trigonal ordered Sc0.5Al0.5N (space group P-3m1) by GW (G0W0 from PBEsol) => calculated band gap 1.35 eV
tetragonal KCuVN2 (space group P-4m2), ε_biax = -1% in the (001) plane by LDA => calculated band gap 0.00 eV
AuO2 (space group Cmcm), -0.8% uniaxial strain along [100] by PBE+D4 => calculated band gap 0.00 eV
MgI2 (space group R-3m) by HSEsol => calculated band gap 4.12 eV
trigonal InGaAl2N4 (space group P3m1) by GW (G0W0 from PBE) => calculated band gap 2.16 eV
anatase-type ZrO2 (space group I41/amd) by optB88-vdW => calculated band gap 3.90 eV [experiment: ZrO2 (P21/c): band gap 5.5 eV]
monoclinic Pb2OF5 (space group C2/m) by HSE06@PBE => calculated band gap 1.75 eV
Zn2C (space group Pnnm), on the lattice of Cu2C by r²SCAN => calculated band gap 0.00 eV
Ga6N5P (space group P3m1) by LDA => calculated band gap 0.00 eV
SnGeSSe, sheet by HSE06@PBE (remark: doubtful: the k-points may have missed a band edge, or a crossing of bands) => calculated band gap 1.33 eV
tetragonal Pb2GaVO6 (space group P4/mmm), at p = 12 GPa by GGA-PBE => calculated band gap 0.00 eV
cubic HfSiO4 (space group F-43m) by LDA+U => calculated band gap 5.07 eV [experiment: HfSiO4 (amorphous): band gap 6.0 eV]
orthorhombic ordered Sn0.5Ge0.5O2 (space group Cmmm), uniaxially strained by +1.5% along [100] by GW (G0W0 from PBEsol) => calculated band gap 2.00 eV
rhombohedral GaAl6N7 (space group R3m) by PBE+D3 => calculated band gap 2.83 eV
GeCO4 (space group C2), on the lattice of SiCO4 by HSE06@PBE => calculated band gap 4.56 eV
trigonal In2Ga2Se3Te (space group P3m1) by rev-vdW-DF2 => calculated band gap 0.00 eV
tetragonal ordered Ga0.8Al0.2As (space group I-4), -2.4% biaxial strain in (001), no Poisson relaxation by HSE => calculated band gap 1.95 eV [experiment: Ga0.8Al0.2As (alloy, F-43m): band gap 1.7 eV (film, host layers of quantum well solar cell)]
V5B2Si (space group I4/mcm), +2% uniaxial strain along [001], other dimensions held by GGA-PBEsol => calculated band gap 0.00 eV
tetragonal Ca3Cu2O4Cl2 (space group I4/mmm), ε_biax = +1% in the (001) plane by TPSS => calculated band gap 0.00 eV [experiment: unstrained Ca3Cu2O4Cl2 (I4/mmm): band gap 1.4 eV (single crystal, 77 K, scanning tunnelling spectroscopy)]
GaCl3, two-dimensional (2D) nanosheet by HSE => calculated band gap 5.34 eV
W2SSe3 (space group P3m1) by GW (G0W0 from PBE) (remark: doubtful) => calculated band gap 1.52 eV
tetragonal CaPbTi2O6 (space group P4mm) by GGA-PBEsol => calculated band gap 1.51 eV
rhombohedral BaAl2B2O7 (space group R32) by HSE06@PBE => calculated band gap 6.45 eV [experiment: optical gap 6.19 eV]
spinel CdGa2O4 (space group Fd-3m) by HSE06@PBE => calculated band gap 3.01 eV [experiment: band gap 3.5 eV (powder, diffuse reflectance)]